DFT results

Within BEEF-vdW, a neutral B vacancy (site 1 of 3) in Ta2NbMoB4 (Amm2) (24-atom cell, from the pure elements) (remark: doubtful: it includes the strain energy of another functional's geometry) is found to have an energy of formation of 2.26 eV.
Within HSE06, a neutral P antisite on the In site (next to 4 As) in In$_2$Al$_5$P$_2$As$_5$ (Cm, no. 8) (42-atom cell, from the pure elements) (remark: doubtful: it includes the strain energy of another functional's geometry) is found to have an energy of formation of 2.37 eV.
Ag$_2$CdSnS$_2$Se$_2$ (P1, no. 1) was studied in HSE06, where its theoretical electronic band gap equals 1.09 eV.
Within r²SCAN, a Br atom occupying a Se lattice site (next to 3 Ca and 3 La) in Ca$_2$LaSe$_3$ (P$\bar{3}$m1, no. 164) (1 in 12) is found to have an energy of substitution of 1.20 eV.
Pt$_3$Ag (P$\bar{6}$m2, no. 187) was studied in HSE12s, where its N(E) within ~0.4 eV of E$_F$ equals 0.683 states/eV per atom.
Within vdW-DF, a neutral Al vacancy (next to 6 Al, 2 Pt and 6 Rh) in Rh5PtAl6 (Cmmm) (36-atom cell) is found to have a N(E) within ~0.4 eV of E$_F$ of 0.285 states/eV per atom.
Within SevenNet-0 (machine-learned potential), a neutral vacancy on the K sublattice in K$_2$PtTe$_2$ (C2/m, no. 12) (35-atom cell, from the pure elements) is found to have an energy of formation of 1.55 eV.
A neutral Ti-on-Mn antisite in Ti2MnTe6 (P-3m1) (36-atom cell, from the pure elements) was studied in r²SCAN+rVV10 (remark: doubtful: it includes the strain energy of another functional's geometry), where its energy of formation equals -1.16 eV.
A C atom occupying a B lattice site in Sc$_3$TlB (R$\bar{3}$m, no. 166) (1 in 7) was studied in PBEsol, where its energy of substitution equals -1.46 eV.
Within r²SCAN+D3(BJ), the (11-20) surface of MgCd4S3Se2 (R3m) (8.3 Å film) is found to have an IP of 6.16 eV.
juangodoyite Na$_2$CuC$_2$O$_6$ was studied in HSE06 (remark: doubtful), where its theoretical largest energy gap near the Fermi level equals 3.740 eV.
A neutral Zr-on-Pb antisite in Zr5Pb3Se (P63/mcm) (36-atom cell) was studied in LDA, where its N(E) within ~0.4 eV of E$_F$ equals 0.615 states/eV per atom.
Within LDA, Te substituting for S (site 2 of 3) in Cu2MnSiS4 (Pmn21) (1 in 16) (remark: doubtful: it includes the strain energy of another functional's geometry) is found to have an energy of substitution of 1.76 eV.
Within r²SCAN, a (100)-oriented surface of Na$_2$ZnPH (P2$_1$/m, no. 11) (12.0 Å film) is found to have a γ$_{surf}$ of 0.31 J/m².
Within r²SCAN, the (11-20) surface of VHfNbC3 (P3m1) (4.7 Å film) is found to have an electron work function of 3.86 eV.
Within HSE06, a (010)-oriented surface of SrAu$_2$Sn$_2$ (P2$_1$/m, no. 11) (9.2 Å film) is found to have a N(E) within ~0.2 eV of E$_F$ of 0.413 states/eV per atom.
ordered LaPdSi$_{1.5}$Ge$_{0.5}$ (Amm2, no. 38) was studied in r²SCAN, where its volumetric mass density equals 6.716 g/cm³, its mean nearest-neighbour (NN) spacing equals 2.654 Å, its a equals 4.276 Å, its unit cell dimension b equals 4.346 Å, its c-axis length equals 17.23 Å and its average bond length from Ge to its 3 closest atoms equals 2.512 Å.
Within r²SCAN, a neutral Sb antisite on the In site (site 1 of 4) in ordered InAs$_{0.25}$Sb$_{0.75}$ (Pm, no. 6) (32-atom cell) is found to have an average displacement of first-nearest-neighbor atoms away from the defect site of 0.126 Å and a greatest distance moved by any host atom of 0.174 Å.
Within r²SCAN+D4, a (110)-oriented surface of ceria (CeO$_2$) (9.5 Å film) is found to have an IP of 5.01 eV. Experiment gives CeO2 (Fm-3m) an ionisation energy of 7.55 eV (film, (111) face, photoelectron spectroscopy).
A (001)-oriented surface of AgCuF$_3$ (Pnma, no. 62) (11.0 Å film) was studied in AM05 (remark: doubtful: it includes the strain energy of another functional's geometry), where its γ$_{surf}$ equals 0.39 J/m².
A (100)-oriented surface of ordered Na$_{0.8}$Li$_{0.2}$I (Immm, no. 71) (8.9 Å film) was studied in BEEF-vdW, where its theoretical minimum direct band gap equals 3.087 eV.
Within r²SCAN, Cu$_3$AgV$_4$O$_{12}$ (Im$\bar{3}$, no. 204) is found to have a formation energy per atom of -1.88 eV atom⁻¹.
Within optB88-vdW, a Sb atom occupying a Hf lattice site (site 2 of 2) in Hf$_2$TaSnS$_8$ (P3m1, no. 156) (1 in 8) is found to have a N(E) within ~0.4 eV of E$_F$ of 0.212 states/eV per atom.
Within HSE12s, a (100)-oriented surface of Pd$_4$Au$_3$Sn (I4/mmm, no. 139) (8.4 Å film) is found to have an electron work function of 4.95 eV.